{"compound": "RbK2H2F", "space_group": "I4/mmm", "system": "(110) surface, 11.2 Å film", "method": "MS0", "remark": "doubtful: it includes the strain energy of another functional's geometry", "surface energy [J/m²]": 0.16}
{"compound": "VRh", "space_group": "P4/mmm", "method": "MACE-MPA-0 (machine-learned potential)", "volume [Å³ per atom]": 13.7, "expt.": "volume = 13.58 Å³/atom (diffraction)"}
{"compound": "Ba2Zr2O5", "space_group": "P4/mmm, no. 123", "system": "barium-site calcium (8-fold site), site fraction 1/8", "method": "r2SCAN", "remark": "doubtful: the k-points may have missed a band edge, or a crossing of bands", "theoretical gap between filled and empty levels [eV]": 0.062}
{"compound": "TiRu3P2", "space_group": "Pmc21", "system": "neutral Ru vacancy (site 2 of 3), 24-atom cell, from the pure elements", "method": "MS2", "remark": "doubtful: it includes the strain energy of another functional's geometry", "defect formation energy [eV]": 2.20}
{"compound": "ScTaO4", "space_group": "Pmn21, no. 31", "system": "(1 0 0) slab, d_slab = 7.8 Å", "method": "r2SCAN", "surface energy [J/m²]": 0.59}
{"compound": "Sr2Pt4Al3Si", "space_group": "C222", "method": "PBEsol", "lattice constant a [Å]": 6.187, "lattice constant b [Å]": 6.200, "lattice constant c [Å]": 9.924}
{"compound": "Pd2AuAgSn4", "space_group": "P-3m1, no. 164", "method": "SevenNet-l3i5 (machine-learned potential)", "energy of formation [eV per atom]": -0.30}
{"compound": "TiTaNb2Co8", "space_group": "P3m1, no. 156", "system": "cobalt-site iron (site 4 of 4), site fraction 1/24", "method": "SevenNet-l3i5 (machine-learned potential)", "substitution energy [eV]": -0.03}